Calculated properties

According to DFT-PBEsol, FeB-type HfSi [Pnma] has a volume of 16.7 Å³ per atom. As measured, it has a volume of 16.97 Å³/atom (diffraction). At the MACE-MPA-0 (machine-learned potential) level, SrHg [Pm-3m] shows a volume of 32.8 Å³ per atom. Experiment gives it a volume of 30.93 Å³/atom (diffraction).